SevenNet-0 (machine-learned potential) gives In₃AlCu₂Ni₂ in I4mm an atomic volume of 16 A^3/atom. Experimentally, Si (Fd-3m) has a volume of 20.02 Å³/atom (diffraction). CHGNet 0.3.0 (machine-learned potential) gives diamond cubic Si in Fd-3m an atomic volume of 20 A^3/atom.